Calculated properties

Within HISS, CH4As2O [P-421m] (at 3 GPa) is found to have a calculated E$_{gap}$ of 1.58 eV.
C$_{10}$H$_{2}$Cl$_{2}$O$_{2}$S$_{2}$ [#15] was studied in DD-r2SCANH, where its calculated min. direct gap equals 2.460 eV.
indium selenobromide [#156] was studied in rev-vdW-DF2, where its electron band mass equals 0.18 m_0.
Within PET-OMat-S (machine-learned potential), V$_{2}$PdAu [#123] (remark: without LO-TO splitting) is found to have a highest optical phonon frequency at Γ of 215 cm^-1.
CoAgSn$_{6}$ [#148] was studied in optPBE-vdW, where its mean atomic volume equals 25.4 Å3/atom.
BaSrCo4P8 [P4/mmm] (+3% biaxial strain in the (001) plane) was studied in SevenNet-l3i5 (machine-learned potential), where its E$_{strained}$ − E$_{unstrained}$ equals 15.51 meV per atom and its average in-plane stress (σ$_{xx}$ + σ$_{yy}$)/2 (tensile > 0) equals 4.743 GPa.
ZrCu$_{8}$ [#139] was studied in r2SCAN, where its enthalpy of formation equals 0.05 eV/atom.
InAl$_{6}$P$_{7}$ [#160] (uniaxial [11$\bar{2}$0] strain of +1%) was studied in HSE06, where its mean atomic volume equals 21.3 Å3/atom.
Within SevenNet-l3i5 (machine-learned potential), Hf$_{3}$IrPdIn$_{3}$ [#174] is found to have a mean atomic volume of 20.5 Å3/atom.
Within SevenNet-l3i5 (machine-learned potential), Nb3Ir4Ge4 [Immm] is found to have a mean atomic volume of 16.3 Å3/atom.
Within PBEsol, FeHgO [#12] (AFM, alternating (010) planes) is found to have a calculated E$_{gap}$ of 0.00 eV.
LiHg$_{2}$InSe$_{2}$S$_{2}$ [#81] was studied in PBEsol, where its hole effective mass m$_{h}$* harmonically averaged over directions equals 0.254 m_0.
Within PBEsol, CePdAs2 [P4/nmm] is found to have an average DOS within approximately ±0.2 eV of the Fermi level of 0.927 states/eV per atom, a shear modulus (VRH average) of 52.12 GPa, a polycrystalline Young's modulus (Hill) of 134.6 GPa, a C$_{11}$ of 176.9 GPa, a C$_{12}$ of 86.24 GPa and a C$_{13}$ of 72.51 GPa.
Within r2SCAN, vacancy-ordered double perovskite cesium hexachlorostannate(IV) is found to have a Poisson's ratio (Voigt–Reuss–Hill average) of 0.270, a longitudinal sound velocity v$_{l}$ (polycrystalline) of 2.421 km s⁻¹, a polycrystalline transverse sound velocity of 1.359 km s⁻¹ and a θ$_{D}$ from the mean sound velocity of 142.2 K.
NbMnAs [P-62m] was studied in HISS (remark: not the ground state), where its magnetic moment equals 1.27 μB per atom.
Within PBEsol+DMFT, Zr3NiO [Cmcm] is found to have a long-time d-shell moment in the paramagnet (maximum over sites) of 0.052 μ_B, a largest instantaneous d-shell magnetic moment of 1.059 μ_B and an effective mass enhancement of 1.057.
Ti$_{2}$Co$_{3}$Ni$_{2}$Al$_{3}$ [#99] (under 8 GPa) was studied in PBEsol, where its magnetic moment equals 0.00 μB per atom.
Within HSE06, HfZrPtSe$_{6}$ [#8] is found to have a calculated min. direct gap of 1.267 eV.
NbPtAg$_{3}$Pd [#1] was studied in r2SCAN-L (remark: doubtful: it includes the strain energy of another functional's geometry), where its enthalpy of formation equals -0.06 eV/atom.
Within PET-OMAD-S (machine-learned potential), ZrCuSn [Pnma] is found to have a mean atomic volume of 18.2 Å3/atom.
Au3Hg4 [I4/mmm] was studied in PBEsol, where its mean atomic volume equals 19.7 Å3/atom.
Within rVV10, TiMoReS$_{6}$ [#156] (under 1 GPa) is found to have a magnetic moment of 0.06 μB per atom.
Experimentally, unstrained CoPd (alloy, Fm-3m) has an ordered moment of 2 μB (for Co, neutron diffuse scattering). Within PBEsol, CoPd [#51] ((001) in-plane biaxial strain of -3%) is found to have an average DOS within approximately ±0.2 eV of the Fermi level of 1.000 states/eV per atom, an average electron speed at the Fermi level of 2.898 10⁵ m/s, a DOS spin polarization near E$_{F}$ of -73.02 %, a largest on-site spin moment of 1.871 μ_B, a magnetocrystalline anisotropy energy (MAE, easy axis positive) of 0.023 meV per atom and a volumetric magnetocrystalline anisotropy K$_{mc}$ (positive for easy axis, negative for easy plane) of 0.301 MJ/m³.
In$_{3}$GaP$_{3}$Sb [#8] was studied in PET-OMAD-S (machine-learned potential), where its lowest q = 0 optical phonon frequency ν$_{opt}$ (minus sign if imaginary) equals 38.81 cm^-1.